With PBE, we obtain for ordered NbMoSe2.5S0.5 (space group Pm) (+2.4% biaxial strain in the (001) plane, other dimensions held) a DOS near EF (about ±0.2 eV) of 0.459 states/eV per atom, an E(ε) − E(0) of 9.466 meV atom⁻¹ and an avg. in-plane stress (+ = tension) of 3.147 GPa.
Calculations on NbSc2SrO6 (space group R32) with MACE-MPA-0 (machine-learned potential) yield a volume per atom of 13.1 Å³/atom.
Calculations on a 2D sheet of ordered W0.5Mo0.5S2 (+0.5% uniaxial strain in its plane, at right angles to a shortest lattice vector) with PBE yield an E(ε) − E(0) of 0.310 meV atom⁻¹ and a uniaxial stress as force per unit width (positive for tension) of 0.657 N/m.
With PBEsol, we obtain for LiTi8O13 (space group R-3) (at 4 GPa) a unit cell dimension a of 7.609 Å, a lattice constant c of 13.81 Å, a calculated density of 4.303 g/cm3, a mean nearest-neighbour distance of 1.962 Å, a shortest Li–neighbor distance in the first coordination shell of 2.724 Å and a longest center-to-vertex distance in the Li coordination polyhedron of 3.428 Å.
With r2SCAN, we obtain for CoMn3P4O16 (space group Pm) a largest local spin magnetic moment μ_spin of 3.750 Bohr magnetons.
With revPBE, we obtain for HfTi3CP3 (space group R3m) (-1.5% uniaxial strain along [0001]) a volume per atom of 14.9 Å³/atom.
With GW (G0W0 from PBE), we obtain for Al2GaSb3 (space group Imm2) a calculated band gap Eg of 1.36 eV.
Calculations on AlGa2As2Sb (space group Imm2) (-2.25% uniaxial strain along [100], other dimensions held) with r2SCAN yield a lowest ω_opt(Γ) (< 0 if imaginary) of 60.42 cm⁻¹.
Calculations on CdLi2SiO4 (space group C2221) with PBE yield a calculated Eg^dir of 2.893 eV.
With rev-vdW-DF2, we obtain for ordered Hf0.5Ti0.5O2 (space group P-421m) (+1% uniaxial strain along [100], other dimensions held) (remark: doubtful) a me* of 3.68 m0.
Calculations on TiBi2MgO6 (space group R-3) (-3% biaxial strain in the (0001) plane) with SevenNet-0+D3(BJ) (machine-learned potential) yield a volume per atom of 11.8 Å³/atom.
With MACE-MPA-0 (machine-learned potential), we obtain for Cu2YLaSb4 (space group P4mm) (+2.4% uniaxial strain along [100]) a volume per atom of 24.4 Å³/atom.
With PBEsol, we obtain for Li2Na2OSe (space group R3m) (at 3 GPa) a volume per atom of 15.4 Å³/atom.
With PBEsol, we obtain for ordered Mg0.5Hg0.5O (space group P3m1) a volume per atom of 14.5 Å³/atom.
With rSCAN, we obtain for MoNbN2 (space group P-6m2) a DOS near EF (about ±0.2 eV) of 0.390 states/eV per atom.
Experiment gives unstrained CdP4 (P21/c) a band gap of 0.91 eV. Calculations on cadmium tetraphosphide (CdP4) (space group P21/c) (+1.5% uniaxial strain along [001]) with PBE yield a calculated Eg^dir of 0.573 eV.